monoclinic SnZnAsSb [No. 9], (010) surface, 12.9 Å thick film
functional: HISS+SOC
theoretical band gap: 0.84 eV

orthorhombic Pb₃S₂Se [No. 71], (100) surface, 8.4 Å thick film
functional: DFT-LDA
theoretical band gap: 1.17 eV

GaAl3P2As2 [Amm2]
functional: HSE06 hybrid DFT
theoretical band gap: 1.90 eV

zinc-blende indium monophosphide [No. 216], (110) surface, 10.4 Å thick film
functional: HSE12s
theoretical band gap: 1.68 eV
experiment: bulk InP (sphalerite, F-43m): band gap 1.35 eV (at Γ)

HfTiSe4 [C2/m], sheet, 1 layer
functional: HSE06+D3(BJ)
theoretical band gap: 0.65 eV

hexagonal GaAuSc [No. 194], (11-20) surface, 8.8 Å thick film
functional: HSE06 hybrid DFT
theoretical band gap: 0.00 eV

monoclinic Al₂Ga₂BP₅ [No. 8]
functional: GGA-PBEsol
theoretical band gap: 0.92 eV

tetragonal PdPt₂Co [No. 123]
functional: HSE06 hybrid DFT
theoretical band gap: 0.00 eV

tetragonal Ga₃Mn₂ [No. 83], (100) surface, 9.0 Å thick film
functional: HSE06 hybrid DFT
theoretical band gap: 0.00 eV

MoAs2 [C2/m]
functional: HSE06 hybrid DFT
theoretical band gap: 0.00 eV
experiment: band gap 0 eV (a metal, no gap)

monoclinic Sn₃Cl₈ [No. 14]
functional: HSE06 hybrid DFT
theoretical band gap: 2.77 eV

rhombohedral Sc₂SiTe [No. 166], (10-10) surface, 5.7 Å thick film
functional: HSE06 hybrid DFT
theoretical band gap: 0.00 eV

NiTa2O6 [P42/mnm], (100) surface, 9.5 Å film
functional: r2SCAN meta-GGA
theoretical band gap: 2.10 eV

tetragonal Al₅AgNi₄ [No. 123], (110) surface, 8.1 Å thick film
functional: r²SCAN+rVV10
theoretical band gap: 0.00 eV

tetragonal SnAg₄Sb [No. 123], (101) surface, 13.6 Å thick film
functional: HSE06 hybrid DFT
theoretical band gap: 0.00 eV

Y3Bi2S [P-3m1], (10-10) surface, 14.6 Å film
functional: HSEsol
theoretical band gap: 0.00 eV

triclinic AgCuGeS₃ [No. 1]
functional: TPSSh
theoretical band gap: 1.02 eV

Sc5PSe4 [I4/m], (100) surface, 17.0 Å film
functional: HSE03
theoretical band gap: 0.00 eV

hexagonal titanium (Ti) [No. 191], (10-11) surface, 6.8 Å thick film
functional: HSE06 hybrid DFT
theoretical band gap: 0.00 eV
experiment: bulk Ti (P63/mmc): band gap 0 eV (a metal, no gap)

orthorhombic Ti₆CO₂ [No. 58], (001) surface, 17.8 Å thick film
functional: HISS
theoretical band gap: 0.00 eV

AgCsBr₂, (100)-oriented slab, about 10 Å thick, with copper in place of the outermost silver
functional: HSE06 hybrid DFT
theoretical band gap: 3.41 eV

monoclinic SnTi₂ZrSe₈ [No. 10], free-standing 2D crystal, 2L
functional: DFT-LDA
theoretical band gap: 0.00 eV

NbNi2 [I4/mmm], (001) surface, 15.6 Å film
functional: HSEsol
theoretical band gap: 0.00 eV

TiV6Mo5, (010) film, about 13 Å thick ({110} on the underlying cubic axes), with Ta for the outermost V
functional: HSE06 hybrid DFT
theoretical band gap: 0.00 eV

ZnBaP, (010)-oriented slab, thickness ≈ 12 Å, indices referred to the ordered cell, Hg substituted for the outermost Zn
functional: HSEsol
theoretical band gap: 0.64 eV

orthorhombic Ba₂HgSbBi [No. 36]
functional: r2SCAN meta-GGA
remark: doubtful: the gap is so narrow that the bands may be crossed or inverted
theoretical band gap: 0.08 eV

chalcopyrite CdGeP2 [I-42d]
functional: DD-RSH-CAM
theoretical band gap: 1.57 eV
experiment: band gap 1.8 eV (0 K)

cubic AgPd₃ [No. 221]
functional: PBEsol+DMFT
theoretical band gap: 0.00 eV

trigonal SnPbMgS₃ [No. 156], (11-20) surface, 7.9 Å thick film
functional: HISS
theoretical band gap: 2.18 eV

rhombohedral Sn₁₂CuAu₆ [No. 148]
functional: optB86b-vdW
theoretical band gap: 0.00 eV

trigonal ordered Mg₀.₅Cd₀.₂₅Hg₀.₂₅Se [No. 156], (11-20) surface, 8.6 Å thick film
functional: HSE06 hybrid DFT
theoretical band gap: 2.42 eV

SrCu2Se2 [P-3m1], (10-11) surface, 9.5 Å film
functional: HISS+SOC
theoretical band gap: 2.29 eV